First-principles data

According to GGA-PBEsol, Mg2ScAl3O8 (magnesium scandium aluminum oxide) (R-3m) has a cell volume per atom of 10.1 Å³ per atom.
At the GGA-PBEsol level, elpasolite (dipotassium sodium aluminum hexafluoride) ((111) plane strained biaxially by +1%) shows a cell volume per atom of 13.6 Å³ per atom. When unstrained K2NaAlF6 (Fm-3m) is measured, the volume is 13.36 Å³/atom (diffraction).
At the r2SCAN+rVV10 level, calcite-type aluminium orthoborate shows a cell volume per atom of 7.9 Å³ per atom. Experiment gives AlBO3 (R-3c) a volume of 7.91 Å³/atom (diffraction).
According to PET-OMAD-S (machine-learned potential), NbAlP2 (niobium aluminum phosphide) (P3m1) (under an applied pressure of 12 GPa) has a cell volume per atom of 17.0 Å³ per atom.
According to GGA-PBEsol, SrAl2ZrO6 (strontium aluminum zirconium oxide) (I-42m) has a cell volume per atom of 10.1 Å³ per atom.
According to r2SCAN+rVV10, ordered AlP0.75As0.25 (Amm2) has a cell volume per atom of 20.9 Å³ per atom.
At the rev-vdW-DF2 level, PtNi7Si8 (platinum nickel silicide) (Cm) (under an applied pressure of 7.5 GPa) shows a cell volume per atom of 12.1 Å³ per atom.
At the PET-OMAD-S (machine-learned potential) level, α-aluminium (uniaxial strain ∥ [111]: +1%) shows a cell volume per atom of 16.3 Å³ per atom. In experiments on unstrained Al (Fm-3m), the volume is 16.60 Å³/atom (diffraction).
At the BKS (force field) level, quartz (silicon(IV) oxide) (P3221) shows a cell volume per atom of 12.7 Å³ per atom. Experiment gives it a volume of 12.56 Å³/atom (diffraction).
According to GGA-PBE, RuCo5 (P-3m1) (-2.4% biaxial strain in the (0001) plane) has a cell volume per atom of 11.1 Å³ per atom.
At the PET-OMAD-S (machine-learned potential) level, La2ScGa9 (P-3m1) shows a cell volume per atom of 19.8 Å³ per atom.
According to GFN1-xTB (tight binding), platinum disulphide (P-3m1) ((0001) plane strained biaxially by +2%) has a cell volume per atom of 16.4 Å³ per atom. Experimentally, unstrained PtS2 (P-3m1) has a volume of 18.26 Å³/atom (diffraction).
At the r²SCAN level, Pd4Au3Ag2Sn3 (P-3m1) shows a cell volume per atom of 17.7 Å³ per atom.
At the GGA-PBE level, ordered Zr0.5Hf0.5N (P4/mmm) shows a cell volume per atom of 11.8 Å³ per atom.
At the AM05 level, cobalt digermanide (Cmce) shows a cell volume per atom of 14.0 Å³ per atom.
At the r²SCAN level, Sr2TiSnO6 (strontium titanium tin oxide) (Pmm2) shows a cell volume per atom of 12.8 Å³ per atom.